- Au₃Ge [Imm2]: PET-OMat-S (machine-learned potential) cell volume per atom 18.7 Å³/atom
- rhombohedral double perovskite Ba₂BiSbO₆: G0W0+BSE median of the energy distribution of optical transitions 7.403 eV
- Sc₄FeAl₃ [P4/mmm]: r²SCAN formation energy -0.37 eV per atom
- InGa₂Al₃P₆ [P3m1]: r²SCAN cell volume per atom 21.2 Å³/atom
- Nb₆CoPt [Pm3̄]: r²SCAN reflectance (589 nm) 66.88 %, real refractive index (589 nm) 3.392, optical extinction coefficient at a wavelength of 589 nm 4.656, real refractive index (193 nm) 1.541, optical extinction coefficient at a wavelength of 193 nm 2.760
- ScZnGaO₄ [R3m], under biaxial strain of -1.2% in the (0001) plane: r²SCAN out-of-plane strain ε⊥ for the (0001) orientation 1.061 %
- Sn₂H₂Cl₄ [P2₁/c]: HISS+SOC computed minimum direct energy gap 4.918 eV
- GdMn₂Si₂ [I4/mmm], biaxially strained by +1.6% in the (001) plane, cell otherwise fixed: r²SCAN (remark: doubtful: the cells may be in different spin or electronic states, so their differences needn't come from the stated change) electronic density of states near the Fermi level (within about 0.2 eV) 0.576 states/eV per atom, degree of spin polarisation around EF -23.39 %, E_strain -3.052 meV atom⁻¹, average of the two in-plane principal stresses (tension taken as positive) -3.768 GPa
- lead tetragermanate (PbGe₄O₉) [C2], ε_[100] = +3.6%, uniaxial: HSEsol computed band gap Eg 5.15 eV
- MgAuAs [P6₃/mmc], in the unit cell of MgAuP: sX-LDA electronic density of states near the Fermi level (within about 0.2 eV) 0.140 states/eV per atom
- C₂H₆Zn [P2₁/c], in the unit cell of C₂H₆Cd: HSE06+D3 computed band gap Eg 5.38 eV
- Zn₂MoO₄ [C2/c]: TASK (remark: doubtful: the cell may not be fully relaxed) harmonic average of the effective mass of holes over crystal directions 0.423 mₑ
- LuIn₄ [P2₁/m]: PBEsol electronic density of states near the Fermi level (within about 0.2 eV) 0.480 states/eV per atom
- LiMg₂AlSe₄ [I4̄]: HSE06 bulk modulus B 45 GPa
- BaCaSnBiO6 [F-43m], at 6 GPa: OFR2 cell volume per atom 14.3 Å³/atom
- CaRuAs [P4/nmm]: rVV10 formation energy -0.60 eV per atom
- gamma-Nb4N3 [I4/mmm], +4.5% shear strain between [001] and [100]: CHGNet 0.3.0 (machine-learned potential) E_strain 1.705 meV atom⁻¹, shearing stress (τ) 1.217 GPa
- LiLa2RuO6 [P21/c]: PBEsol cell volume per atom 12.0 Å³/atom; vs measured: volume 12.20 Å³/atom (diffraction)
- MnRh2Cu6 [C2/m]: HISS magnetization M 0.57 Bohr magnetons per atom
- brannerite-type zinc metavanadate [C2/m], ε_[001] = -1%, uniaxial: HSE06 electron effective mass m* 1.53 mₑ
- L12 PtCo₃, in the unit cell of PtCu₃: PBEsol (remark: without LO-TO splitting) highest-frequency Γ mode without LO–TO splitting 189 cm⁻¹
- Nb₂Fe₃Co [P6₃/mmc], under 8 GPa pressure: PBEsol+DMFT maximum PM-phase persistent d-shell moment 0.523 μB, largest equal-time local magnetic moment of any d shell 1.857 μB, m*/m_band 1.541
- AuSnBi [F-43m]: r²SCAN+rVV10 cell volume per atom 26.7 Å³/atom
- Y₃Sc₃P₂As₃Sb [Cm]: r²SCAN (remark: doubtful: it includes the strain energy of another functional's geometry) formation energy -1.60 eV per atom
- CaPbTe2 [P4/mmm]: WC cell volume per atom 32.5 Å³/atom
- Nb₂CrMn₃Co₆ [C2/m]: PBEsol magnetization M 1.52 Bohr magnetons per atom
- C32H22CuN8O4S4 [P1], at 2 GPa: PBEsol+DMFT maximum PM-phase persistent d-shell moment 0.082 μB, largest equal-time local magnetic moment of any d shell 0.373 μB, m*/m_band 1.031
- Fr₃KBr₄ [Cmmm], ε_[010] = +1.5%, uniaxial: r²SCAN (remark: doubtful) harmonic average of the effective mass of holes over crystal directions 1.428 mₑ
- SnH₈ [I4̄m2], under 1 GPa pressure: HSE06+D3 (remark: doubtful: two programs disagree under rev-vdW-DF2) cell volume per atom 11.6 Å³/atom
- C₁₂H₈N₂Te₄ [P1̄]: r²SCAN+D3(BJ) density 3.417 g/cm3, average nearest-neighbor distance ⟨dNN⟩ 1.345 angstrom, lattice parameter along the a axis 3.506 angstrom, cell length b 9.113 angstrom, unit-cell edge length c 10.75 angstrom, mean distance between the Te site and its first-shell neighbors 1.886 angstrom
- InAlS2 [I-42d]: PBEsol harmonic average of the effective mass of holes over crystal directions 0.456 mₑ
- magnesium indium telluride (MgIn₂Te₄) [Ama2]: revTPSS electron effective mass m* 0.13 mₑ